Within PET-OMat-S+D3(BJ) (machine-learned potential), Na3Cu3P2S8 (P1) is found to have a mean atomic volume of 19.4 Å³/atom.
Mn4Fe4Co (I4/mmm) was studied in MEAM (force field), where its mean atomic volume equals 11.8 Å³/atom.
Within r²SCAN+rVV10, MnSeTe (P3m1) is found to have a mean atomic volume of 23.5 Å³/atom.
Within PET-OMat-S (machine-learned potential), In2BiTe (Cmcm) is found to have a mean atomic volume of 34.4 Å³/atom.
Within DFT-HSE06, alpha-CuAlBr4 (P-42c) is found to have a mean atomic volume of 31.3 Å³/atom. When CuAlBr4 (P-42c) is measured, the volume is 29.04 Å³/atom (293 K, diffraction).
Within rMS-RPBEl, BaMg (P4/mmm) is found to have a mean atomic volume of 42.9 Å³/atom.
Within DFT-r2SCAN, SnGe2Si2 (C2/m) is found to have a mean atomic volume of 23.7 Å³/atom.
Ca2Ag4Sn3Ge (Amm2) was studied in DFT-PBEsol, where its mean atomic volume equals 22.8 Å³/atom.